Computed values

Na2Al2SSe3 in C2 by r²SCAN → effective mass of electrons 0.26 m_0
Y2AsN in P4/mmm, 5 GPa by vdW-DF3-opt2 (remark: without LO-TO splitting) → ω_max(Γ) 309 cm⁻¹
Li4AgCl5 in R3m, uniaxial strain ∥ [1-100]: +2% by HSE06 → calculated min. direct gap 4.213 eV
wurtzite cadmium selenide in P6_3mc, ε_biax = -1.5% in the (11-20) plane by r²SCAN → mean atomic volume 29 Å³ per atom [expt.: unstrained CdSe (P63mc): volume 28.05 Å³/atom (diffraction)]
AlRhNiZn in Imm2 by HSE06 → mean atomic volume 13 Å³ per atom
GaAl6BN8 in P-4m2, ε_biax = +2% in the (001) plane by mBJ → calculated band gap E_g 4.4 eV
cubic copper(I) nitride, ε_biax = +1.6% in the (110) plane by r²SCAN → strain-induced change in total energy 3.608 meV per atom, average in-plane stress (tensile positive) 2.622 GPa
Zn5Cu4 in I4/mmm, at 12 GPa by SevenNet-l3i5 (machine-learned potential) (remark: doubtful: it relaxed to a cell whose proportions differ from the given one's by over 8%) → mean atomic volume 12 Å³ per atom
Na3AuTe2 in R-3c by BLYP → directionally averaged hole effective mass (harmonic mean) 0.825 m_0
RbAgO2 in Pmmm by r²SCAN → mean atomic volume 17 Å³ per atom
NaLi2YP2 in P-3m1 by r²SCAN → effective mass of electrons 0.46 m_0
SnGeSi4 in P3m1 by PBEsol → mean atomic volume 23 Å³ per atom
HfTi4Mn in C2/m, -3.6% (001) biaxial strain, out-of-plane dimension fixed by HSE06 → calculated band gap E_g 0.0 eV
ZrV2TaN4 in P2/m by r²SCAN → density of electronic states g(E) within roughly 0.2 eV on either side of the Fermi level 0.627 states/eV per atom, DOS spin polarization near E_F 52.61 %, max. atomic spin moment m_s 1.850 μB
Cs3SO4F in P-43m by r²SCAN → effective mass of electrons 0.47 m_0
NaInSiO4 in I-4 by SCAN0 → calculated band gap E_g 5.5 eV
TiV2Sb in P4_2/mmc by PBEsol → mean atomic volume 15 Å³ per atom
CsRb2As in Fm-3m by SG4 (remark: doubtful) → average ε_∞ 7.915, direction-averaged n(0) 2.813
TiZr3 in Pm-3m by vdW-DF3-opt1 → mean atomic volume 21 Å³ per atom
indium monosulfide in R-3m by HSE06 → calculated min. direct gap 1.642 eV [expt.: InS (orthorhombic, Pnnm): smallest direct gap 2.58 eV (single crystal, 10 K, optical absorption)]
ZnInAsSe in R3m, ε_biax = -0.5% in the (0001) plane by HSE06 → mean atomic volume 26 Å³ per atom
VWSe2Te2 in P3m1 by r²SCAN+rVV10 → mean atomic volume 23 Å³ per atom
BaPdCdGa in R3m by HSE06 → lowest optical-branch frequency at the BZ center (negative for an imaginary mode) 60.11 cm⁻¹
GaScAl3N5 in P1 by PBEsol → calculated band gap E_g 3.3 eV